- LiNaGeTeO₆ (space group R3): HSE06 ΔHf -1.64 eV per atom
- Pt3Ir2PdNi6 (space group Pmm2): HSE06 (remark: doubtful: the cell isn't fully relaxed) calculated energy band gap 0.00 eV
- SnMg₆O₈ (space group Fm-3m): rigid-ion Morse (force field) average volume per atom 10.6 Å^3/atom
- AgLaCaS₂Se (space group Cmcm), at the lattice parameters of PbLaAgS₂Se: r²SCAN calculated energy band gap 2.12 eV
- B1 potassium bromide, +3% [111] uniaxial strain: r²SCAN average volume per atom 36.0 Å^3/atom [observed: unstrained KBr (Fm-3m): volume 35.69 Å³/atom (diffraction)]
- ordered Na₀.₈K₀.₂I (space group R-3m), at the lattice parameters of Na₄AgI₅: r²SCAN calculated minimum direct band gap 4.666 eV
- Zn₃Li₄ (space group R-3m), initially R-3m: rMS-RPBEl mean density of states in a window of roughly ±0.2 eV centred on EF 0.290 states/eV per atom
- PdNa₂I₆ (space group R-3): PET-MAD-S 1.6+D3(BJ) (machine-learned potential) second-order elastic constant C44 8.84 GPa, Poisson's ratio from the Hill-averaged bulk and shear moduli 0.303